Simulation summary

MoSiC2 (P3m1), vanadium on the molybdenum site (site 2 of 2), 1 in 8; DFT (PBE); average DOS within approximately ±0.4 eV of the Fermi level: 0.382 states/eV per atom
C-type Gd2O3, neutral point defect O_i, 40-atom cell; DFT (PBE); net μ_spin per cell: 110 μB; max. atomic spin moment m_s: 6.790 μB
L10 PtFe(110) (P4/mmm), 7.6 Å film; DFT (PBEsol); average nearest-neighbor distance: 2.610 Å; film thickness t from the outermost nuclear positions: 5.634 Å; shortest interatomic distance: 2.609 Å
ordered W0.5Mo0.5Si2(100) (C2/m), 7.8 Å film; DFT (PBEsol); surface energy per unit area: 2.67 J m⁻²
NbYSi4 (Amm2), neutral point defect V_Nb, 30-atom cell, from the pure elements; PET-MAD-S 1.6 (machine-learned potential); E_form: 2.80 eV
4H-NbSe2 (P-6m2), atomically thin sheet, 4 layers; PBE+D3(BJ) (remark: doubtful: the result may have an error that comes from the set-up or the analysis); vacuum work function: 5.56 eV; vs experimental value: NbSe2 (P63/mmc): work function = 5.9 eV
Li4H8O4Br3Cl (Pm); HSE06@PBE; calculated energy gap: 5.89 eV
ordered Sc0.5Ga0.5N (R-3m), point defect Si_N, 25% Si; DFT (PBE); length of lattice vector a: 3.144 Å; length of lattice vector c: 17.43 Å; ⟨d⟩ from the doped site to its 6 NNs: 2.762 Å; relative change in volume per atom: 16.73 %